Ru5Rh (space group P-6m2)
functional: PBEsol
volume: 13.4 Å³ per atom

Cu3In (space group P-3m1)
functional: PBEsol
mean Fermi velocity: 8.854 10⁵ m/s

Na2LaNdO4 (space group I-4m2)
functional: PBEsol
lattice constant a: 4.725 Å
lattice constant c: 11.10 Å
density: 5.268 g/cm³
mean distance to the nearest neighbour: 2.377 Å
shortest distance from O to its first shell of neighbours: 2.354 Å
longest distance from O to its first shell of neighbours: 2.449 Å

V3O2F4 (space group Pmn21)
functional: PET-OMat-S (machine-learned potential)
remark: without LO-TO splitting
highest zone-center phonon frequency: 684 cm⁻¹

Mg2PCl (space group R3m)
functional: MACE-MPA-0 (machine-learned potential)
volume: 25.4 Å³ per atom

NbWS2Te2 (space group P-6m2)
functional: r2SCAN+rVV10
density of states within about 0.2 eV of the Fermi level: 0.774 states/eV per atom

Ag2NiSn (space group Pm), +1.2% biaxial strain in the (001) plane
functional: SevenNet-0 (machine-learned potential)
energy relative to the unstrained cell: 1.029 meV/atom
mean in-plane stress, positive in tension: 0.757 GPa

pyrochlore Y2Hf2O7 (space group Fd-3m)
functional: r2SCAN
calculated band gap: 3.76 eV

AlSb (space group F-43m), +3% biaxial strain in the (001) plane
functional: LDA
remark: doubtful
mean electronic relative permittivity: 12.39
experiment: unstrained AlSb (cubic, F-43m): electronic permittivity 10.2

Ga3As2P (space group P3m1)
functional: PBEsol
elastic constant C33: 153.2 GPa
elastic constant C44: 41.10 GPa
Poisson's ratio (Hill average): 0.240
Vickers hardness (empirical estimate): 6.994 GPa
longitudinal speed of sound in a polycrystal: 5.229 km/s
transverse speed of sound in a polycrystal: 3.057 km/s

Ti2ZrMoC4 (space group C2/m), +1.5% biaxial strain in the (001) plane
functional: r2SCAN
density of states within about 0.2 eV of the Fermi level: 0.335 states/eV per atom
energy relative to the unstrained cell: 8.701 meV/atom
mean in-plane stress, positive in tension: 8.431 GPa

AsTaF8 (space group Cmmm)
functional: PBE+D3(BJ)
remark: doubtful
hole mass (harmonic mean over directions): 2.675 m_e

Sr3FeWO7 (space group I4mm)
functional: SevenNet-l3i5 (machine-learned potential)
volume: 14.3 Å³ per atom

Ca2TaPbO6 (space group P4/mmm), at 2.5 GPa
functional: LDA
volume: 14.0 Å³ per atom

CSi3 (space group Pm)
functional: PBEsol
volume: 14.7 Å³ per atom

Co5Cu (space group P-3m1), -1.6% biaxial strain in the (0001) plane
functional: PBE
net magnetic moment: 1.35 μB per atom

ZnAu2PbSn2 (space group R3m)
functional: MACE-MPA-0 (machine-learned potential)
lowest optical phonon at the zone centre (negative if imaginary): 21.77 cm⁻¹

Li2TaNbO6 (space group R-3), +2% biaxial strain in the (10-10) plane, other dimensions held
functional: PBE
calculated smallest direct gap: 2.813 eV

In3GaS4 (space group P3m1), on the lattice of In3GaSe4
functional: GW (G₀W₀@PBE)
calculated smallest direct gap: 1.020 eV

nevskite (BiSe) (space group P-3m1), +0.5% biaxial strain in the (0001) plane
functional: PBE+D3(BJ)
lattice constant a: 4.238 Å
lattice constant c: 22.48 Å
density: 8.204 g/cm³
mean distance to the nearest neighbour: 2.937 Å
shortest distance from Se to its first shell of neighbours: 2.874 Å
longest distance from Se to its first shell of neighbours: 3.091 Å
experiment: unstrained BiSe (P-3m1): a = 5.99 Å (298 K); unstrained BiSe (hexagonal, P-3m1): density 8.4 g/cm³

InS (space group P63/mmc), on the lattice of InSe
functional: PBE+D3(BJ)
remark: without LO-TO splitting
highest zone-center phonon frequency: 260 cm⁻¹
experiment: unstrained InS (Pnnm): highest zone-centre phonon 317.6 cm⁻¹ (single crystal, 300 K, Raman scattering)

Au7Ag3Sn2Bi3 (space group P3m1), at 1.5 GPa
functional: optB88-vdW
volume: 23.3 Å³ per atom

BaSrV2O6 (space group P-6m2)
functional: PBEsol
volume: 12.9 Å³ per atom

zinc-blende InAs (space group F-43m), -2.4% biaxial strain in the (001) plane
functional: PBE
calculated band gap: 0.00 eV
experiment: unstrained InAs (zinc blende, F-43m): band gap 0.36 eV